Q: What does PET-OMAD-S (machine-learned potential) give for NbPt₂Zn in P4/mmm, #123?
A: The elastic modulus C44 is 110.1 GPa, the polycrystalline Poisson's ratio ν (Hill average) is 0.321, the longitudinal sound velocity vl (polycrystalline) is 4.484 km/s, the isotropic aggregate VS is 2.300 km/s and the θD from elastic constants is 311.5 K.

Q: What does SevenNet-0 (machine-learned potential) give for GeS₂ in P4₁2₁2, #92?
A: The mean atomic volume is 25.0 Å³ per atom.
In experiments on GeS2 (I-42d), the volume is 22.88 Å³/atom (diffraction).

Task: estimate the r²SCAN result for MgO₄Zn₃ in P4̄3m, #215 (uniaxial strain ∥ [001]: -1.5%).
Answer: energy difference ΔE with respect to the unstrained lattice 0.500 meV atom⁻¹ and uniaxial stress σ (positive in tension) -0.785 GPa

Q: What does PBEsol+D3 give for CaS₃ in Aea2, #41?
A: The hole eff. mass (directional harmonic avg.) is 0.586 m₀.

Task: estimate the HLE16 result for Ag2TlPO4 in I-42m.
Answer: conduction-band effective mass 0.69 m₀

Task: estimate the MACE-MPA-0 (machine-learned potential) result for AgCuO₄S in I4̄, #82.
Answer: lowest q = 0 optical phonon frequency ν_opt (minus sign if imaginary) -58.61 cm^-1

Task: estimate the GGA-PBEsol result for AgCNS in Pnnm (-0.75% biaxial strain in the (001) plane).
Answer: calculated Eg 2.16 eV
In the lab, AgCNS (C2/c) shows a band gap of 3.4 eV (powder, nanostructure, diffuse reflectance).

Task: estimate the GGA-PBEsol result for α-N₃Na.
Answer: mean atomic volume 14.6 Å³ per atom

Task: estimate the r²SCAN result for Mg3Al2Se6 in R3.
Answer: conduction-band effective mass 0.26 m₀

Q: What does AM05 give for VWSb4 in Cm?
A: The D(E) averaged from about 0.2 eV below to about 0.2 eV above EF is 0.566 states/eV per atom.

Task: estimate the GGA-PBEsol result for Ga₂HfZr₃ in Fmm2, #42.
Answer: longitudinal sound velocity vl (polycrystalline) 4.861 km/s, isotropic aggregate VS 2.667 km/s and θD from elastic constants 328.6 K

Task: estimate the BLYP result for IrLa₂ in Pnnm, #58.
Answer: D(E) averaged from about 0.4 eV below to about 0.4 eV above EF 0.987 states/eV per atom

Q: What does revTPSS give for BiO₈SbV₂ in P2, #3?
A: The calculated Eg is 2.53 eV.

Q: What does B1WC give for NaPPtS₄ in I4/mcm, #140?
A: The calculated Eg is 2.57 eV.

Q: What does r²SCAN give for CaC2-type BaO₂ (uniaxial strain ∥ [001]: +1.5%)?
A: The static dielectric constant κ is 14.2.
Measurements on unstrained BaO2 (C11, I4/mmm) find a static permittivity of 10.7 (at 2 MHz).

Q: What does PET-MAD-S 1.6+D3(BJ) (machine-learned potential) give for hexagonal Si₂W in P6₂22, #180?
A: The mean atomic volume is 13.1 Å³ per atom.
Experiment gives Si2W (I4/mmm) a volume of 13.48 Å³/atom (diffraction).

Q: What does GW (G0W0@r²SCAN) give for NiO₈Re₂ in P3̄m1, #164 (+1% (0001) biaxial strain)?
A: The calculated Eg is 4.91 eV.

Task: estimate the GGA-PBEsol result for Ni₂O₈V₂Zn in Cmce, #64.
Answer: compression modulus 139 GPa

Task: estimate the LDA result for K₂SnSrTe₄ in I4̄2m, #121 (+1.5% [100] uniaxial strain, lateral dimensions fixed).
Answer: calculated minimum direct energy gap 0.766 eV

Q: What does MACE-MPA-0 (machine-learned potential) give for Mg₅SrTe₆ in C2/m, #12?
A: The Hill shear modulus is 23.15 GPa, the Young's modulus (Voigt–Reuss–Hill average) is 58.72 GPa, the polycrystalline Poisson's ratio ν (Hill average) is 0.268, the longitudinal sound velocity vl (polycrystalline) is 3.933 km/s, the isotropic aggregate VS is 2.214 km/s and the θD from elastic constants is 239.9 K.

Task: estimate the HSE result for AlNbO₆Sn₂ in Pmm2, #25 (lattice parameters set to Pb₂AlNbO₆ values).
Answer: calculated Eg 2.27 eV

Task: estimate the r²SCAN result for Bi₂CaO₆Zr in R3̄, #148.
Answer: enthalpy of formation -2.37 eV atom⁻¹

Task: estimate the optB86b-vdW result for C₅V₄W in P6̄m2, #187.
Answer: enthalpy of formation -0.19 eV atom⁻¹

Task: estimate the BEEF-vdW result for Cu₂Ir in P3̄m1, #164.
Answer: D(E) averaged from about 0.2 eV below to about 0.2 eV above EF 0.748 states/eV per atom, mean carrier speed at the Fermi energy 4.001 10⁵ m/s, direction-averaged Drude plasma frequency 6.514 eV, ħω_p,ab 6.830 eV, c-axis unscreened plasma energy 5.830 eV and orientation-averaged ρλ product 8.015 10⁻¹⁶ Ω m²